Compound, Symmetry, experimental value, Functional, Result
MgFe3(PO4)3, "P1, no. 1", -, r2SCAN+U, energy above hull (E_hull) 89 meV atom⁻¹; ρ 3.04 g/cm³
MgV3O8, "Cm, no. 8", -, HSE06, maximum absolute site-projected moment within V spheres 0.75 Bohr magnetons
YFeNi2, "P6_3/mmc, no. 194", -, r2SCAN, 4d-projected electron count per Y site in the occupied bands 2.2; Y 4d-band center vs. E_F (occupied states) -2.33 eV; 3d-projected electron count per Fe site in the occupied bands 6.6; Fe 3d-band center vs. E_F (occupied states) -3.16 eV; 3d-projected electron count per Ni site in the occupied bands 8.8; Ni 3d-band center vs. E_F (occupied states) -2.15 eV
AuAsO2, C2, -, r2SCAN+rVV10 shifted to the HSE06 gap, computed absorption onset relative to the band gap 0.00 eV; direct absorption onset at α = 10 μm⁻¹ 2.62 eV; optical absorption coefficient for vertical transitions at a wavelength of 589 nm 0.00 per μm; theoretical maximum power conversion efficiency of a 0.5 μm thick solar cell from direct absorption 15.7 %
C14H10F2N2, "P2_1/c, no. 14", -, r2SCAN+rVV10, average volume per atom 9.5 Å3/atom
C10H8N8, "P-1, no. 2", -, r2SCAN+rVV10, electron DOS mass m_de 16 m0; effective density of states at the conduction band edge at 300 K 1.6e+21 cm⁻³; energy separation between the two lowest conduction bands 0.00 eV; m_h 3.4 m0; DOS effective mass m*_DOS (holes) 3.5 m0; N_v at 300 K 1.7e+20 cm⁻³
NaCaAs, "F-43m, no. 216", -, HSE06, computed smallest valence-to-conduction band separation at the same k-point 2.42 eV; computed band gap including spin-orbit coupling 2.32 eV
erythrosiderite (K2FeCl5·H2O), -, -, r2SCAN+U, distance between the nearest oxygen and hydrogen atoms 0.98 Å; distance between the nearest iron and oxygen atoms 2.06 Å; distance between the nearest hydrogen and chlorine atoms 2.13 Å; distance between the nearest iron and chlorine atoms 2.35 Å; distance between the nearest potassium and chlorine atoms 3.25 Å
Na4CoPoO6, P2/c, -, r2SCAN+U, Co-projected spin moment magnitude from a calculation with spin-orbit coupling 2.62 Bohr magnetons; total spin magnetic moment with spin-orbit coupling 3.00 μB per formula unit
CsCrP2O7, "P2_1/c, no. 14", -, r2SCAN+U, bulk modulus B_0 68 GPa
Ba3Pt4Sn4, "I-43m, no. 217", -, r2SCAN, rigidity modulus 13.3 GPa; elastic modulus 37.7 GPa; Poisson's ratio ν 0.42; ρ 9.18 g/cm³; bulk modulus (K) 74.3 GPa; universal anisotropy index A^U 3.5
LiCu2F4, "P2_1/m, no. 11", -, r2SCAN shifted to the HSE06 gap, RI (long-wavelength limit) 3.25; optical dielectric constant 10.6; optical birefringence (λ → ∞) 3.165; Δn at 589 nm 1.555; direct absorption onset at α = 1 μm⁻¹ 0.68 eV; computed absorption onset relative to the band gap 0.00 eV
IrBrCl3, "Cc, no. 9", -, r2SCAN+rVV10, partial DOS of Ir 5d states at E_F per eV and Ir atom 0.63; partial DOS of Br 4p states at E_F per eV and Br atom 0.48; partial DOS of Cl 3p states at E_F per eV and Cl atom 0.14
LaRu2PN, "Cmcm, no. 63", -, r2SCAN, absolute value of eQV_zz/h at the nitrogen nucleus 0.226 MHz; highest NQR transition frequency for N 0.207 MHz
Na2SrV2O7, "R32, no. 155", -, r2SCAN with spin–orbit coupling, spin-orbit-induced spin splitting in the valence band 0.00 meV; conduction-band spin splitting 13 meV; spin-splitting strength α in the conduction band 0.23 eV Å
Co2Zn, "I4/mmm, no. 139", -, r2SCAN, mean Bader basin volume V_Bader of Co 11.6 Å3; mean Bader basin volume V_Bader of Zn 11.9 Å3
CaPbSn2Cl8, "P-1, no. 2", -, r2SCAN+rVV10 shifted to the HSE06 gap, refractive index n at 13° from [100] (λ = 589 nm) 2.03; n(589 nm) at 28° from the b axis 2.07; principal refractive index at 589 nm (axis inclined 28° to c) 2.11
Y3Zn9Ge2, "Immm, no. 71", -, r2SCAN, product of resistivity and electron mean free path along the least favourable axis 26.4 ×10⁻¹⁶ Ω m²
La2MgPt3Ga4, "P-4m2, no. 115", -, r2SCAN, imaginary part of the interband dielectric function at 0.5 eV 93; imaginary part of the interband dielectric function at 0.75 eV 49; imaginary part of the interband dielectric function at 1 eV 30; imaginary part of the interband dielectric function at 1.25 eV 23; imaginary part of the interband dielectric function at 1.5 eV 22; imaginary part of the interband dielectric function at 2 eV 13
AlVO3, "Pnma, no. 62", -, r2SCAN+U shifted to the HSE06 gap, refractive index n along [100] at λ = 589 nm 2.16; n_b(589 nm) 2.24; refractive index for 589 nm light polarised parallel to the c-axis 2.10
Li4ScSbO6, "C2, no. 5", -, r2SCAN, conduction-band effective mass 0.72 m0
ordered Ta0.5Nb0.5Zn, "P4/mmm, no. 123", -, r2SCAN, absolute value of eQV_zz/h at the niobium nucleus 55.0 MHz; highest NQR transition frequency for Nb 9.16 MHz; electric field gradient (EFG) V_zz at zinc nuclei -5.08 ×10²¹ V/m²; asymmetry parameter η of the Zn EFG tensor 0.00; absolute value of eQV_zz/h at the zinc nucleus 15.0 MHz; highest NQR transition frequency for Zn 4.50 MHz
SrPtAs2, "Cmcm, no. 63", -, r2SCAN, distance between the nearest platinum and arsenic atoms 2.51 Å; distance between the nearest strontium and arsenic atoms 3.26 Å
Y5Sb3, "Pnma, no. 62", -, r2SCAN+rVV10, mean Bader basin volume V_Bader of Y 19.3 Å3; mean Bader basin volume V_Bader of Sb 41.7 Å3
KRa2IO6, "Fm-3m, no. 225", -, r2SCAN, average volume per atom 16.7 Å3/atom
C9H10ClF2NPd, "P-1, no. 2", -, HSE06, computed smallest valence-to-conduction band separation at the same k-point 4.22 eV; computed band gap including spin-orbit coupling 4.18 eV
MgZr3, "P4/mmm, no. 123", -, r2SCAN, DOS(E_F) 0.97 per eV per atom
A15 Ti3Au, -, volume = 16.54 Å³/atom (diffraction), r2SCAN, average volume per atom 16.4 Å3/atom
Na3Ca2YbBiSb2, "Amm2, no. 38", -, r2SCAN+rVV10, distance between the nearest sodium and bismuth atoms 3.05 Å; distance between the nearest sodium and antimony atoms 3.06 Å; distance between the nearest ytterbium and bismuth atoms 3.31 Å; distance between the nearest calcium and antimony atoms 3.36 Å
BaCoIrP2, "I-4m2, no. 119", -, r2SCAN, rigidity modulus 60.1 GPa; elastic modulus 151 GPa; Poisson's ratio ν 0.26; ρ 7.95 g/cm³; bulk modulus (K) 100 GPa; universal anisotropy index A^U 0.47
V(BF4)2, "C2/c, no. 15", -, r2SCAN+U, elastic tensor component C44 3.2 GPa; elastic tensor component C55 10.4 GPa; elastic tensor component C66 27.0 GPa; elastic tensor component C15 -2.6 GPa; elastic tensor component C25 -3.3 GPa; elastic tensor component C35 -0.7 GPa
C15H30O4, P1, -, r2SCAN+rVV10, energy above hull (E_hull) 86 meV atom⁻¹; cohesion energy 4.34 eV atom⁻¹; ρ 1.28 g/cm³